Computed values

We ran r2SCAN on ZrTiSi₂ [Pmc2₁] and found that its magnetization M is 0.00 μB per atom.
We ran r2SCAN+DMFT at 600 K, paramagnetic on BaCu₃O₄ [Cmmm] and found that its largest instantaneous local magnetic moment along one axis from DMFT is 0.90 μ_B and its largest persistent on-site moment along one axis in the paramagnetic DMFT solution is 0.46 μ_B.
When double perovskite Cs₂AgInF₆ is calculated with r2SCAN+rVV10, the ρ_calc is 5.51 g/cc, the decomposition energy (negative if stable) is -21 meV atom⁻¹ and the crystal binding energy relative to isolated atoms is 3.95 eV per atom.
We ran r2SCAN on Ca₃Pt₄Ge₄ [Immm] and found that its atomic volume is 18.8 Å3/atom.
We ran r2SCAN+rVV10 on the (22-1) surface of Cs2TeS4 [C2/m] and found that its surface energy σ is 0.30 J/m2.
When TiSn₂O₆ [P4₂/mnm] (gap: G0W0, wavelength: 589, thickness: 500) is calculated with r2SCAN with independent particles and G0W0's gap, at long wavelengths, the independent-particle refractive index in the long-wavelength limit is 2.04 and the IPA birefringence Δn(0) in the static limit is 0.114.
We ran r2SCAN on TiTaSb [I4/mmm] and found that its ρ_calc is 9.93 g/cc, its decomposition energy (negative if stable) is 5 meV atom⁻¹, its crystal binding energy relative to isolated atoms is 5.46 eV per atom and its density of states at the Fermi level is 0.54 per eV per atom.
We ran r2SCAN on ZnBeO₂ [I4̄2d] and found that its formation energy from the elements is -2.26 eV per atom.
We ran r2SCAN on CoP [Pnma] and found that its atomic volume is 11.3 Å3/atom. In experiments on it, the volume is 11.66 Å³/atom (diffraction).
When MnNi6Al [P4/mmm] is calculated with r2SCAN, the ρ_calc is 8.14 g/cc, the decomposition energy (negative if stable) is 8 meV atom⁻¹, the crystal binding energy relative to isolated atoms is 4.65 eV per atom and the density of states at the Fermi level is 0.49 per eV per atom.
When Ti2VC3 [Immm] is calculated with r2SCAN+DMFT at 600 K with a fixed double counting, paramagnetic, the gap in the paramagnetic DMFT spectral function is 0.0 eV, the m*/m_band (DMFT) is 1.13, the DMFT electronic specific heat coefficient per formula unit is 5.1 mJ/(mol K²), the largest instantaneous local magnetic moment along one axis from DMFT is 1.70 μ_B and the largest persistent on-site moment along one axis in the paramagnetic DMFT solution is 0.13 μ_B.
When the Ba₃SiI₂ (102) surface [Fddd] is calculated with r2SCAN+rVV10, the surface energy σ is 0.41 J/m2.
When Fe3B2 [P4/mbm] is calculated with r2SCAN+DMFT at 600 K with a fixed double counting, the DMFT magnetic-ion character of the band-edge states (lesser of the two edge values, 0 if there is no gap or a broad band defines it) is 0.00 % and the average long-lived magnetic moment of the Fe atoms from DMFT is 1.05 μ_B.
When the Ti₃CuGa₂ (100) surface [Cmmm] is calculated with r2SCAN, the surface energy σ is 1.75 J/m2.
When In₂SbAs [P4̄m2] is calculated with r2SCAN+rVV10, the formation energy from the elements is -0.26 eV per atom.
We ran r2SCAN on the (100) surface of MnCoAs [Pnma] (another cut) and found that its vacuum work function is 3.71 eV.
When FeCo4Ga [C2/m] is calculated with r2SCAN+DMFT at 600 K with a fixed double counting, paramagnetic, the gap in the paramagnetic DMFT spectral function is 0.0 eV, the largest instantaneous local magnetic moment along one axis from DMFT is 2.66 μ_B and the largest persistent on-site moment along one axis in the paramagnetic DMFT solution is 2.39 μ_B.
When Zr₂N₂S [P3̄m1] is calculated with AFQMC on cohesion (against r2SCAN), the cohesive energy correction ΔE_coh from AFQMC is 0.23 eV per atom.
When the ScAu₂Al (110) surface [Fm3̄m] is calculated with LDA, the vacuum work function is 4.20 eV.
When Mg₃SeS₂ [Cc] is calculated with diffusion Monte Carlo on cohesion (with LDA's fixed nodes, against r2SCAN), the diffusion Monte Carlo correction to the cohesive energy is -0.03 eV per atom.
We ran r2SCAN on the MnFeAl (001) surface [P4/nmm] and found that its surface energy σ is 2.02 J/m2.
When the (20-1) surface of Gd2PtGe2 [C2/m] is calculated with r2SCAN, the vacuum work function is 2.98 eV.
We ran a test of r2SCAN+U's magnetic order (no splitting calculated) on Ni₇(PO₄)₆ [P1̄] (remark: not an altermagnet) and found that its mean AM spin splitting at the HSE06 level is 0.000 eV.
When wolframite-type MnMoO₄ [P2/c] is calculated with G0W0@HSE06, the minimum spin-conserving direct band gap (HSE06+G0W0) is 2.98 eV, the exchange splitting of the conduction band minimum from G0W0 on top of HSE06 is 0.00 eV, the G₀W₀(HSE06) fundamental gap is 2.85 eV and the energy separation between spin-up and spin-down valence band maxima from one-shot GW on HSE06 is 0.00 eV.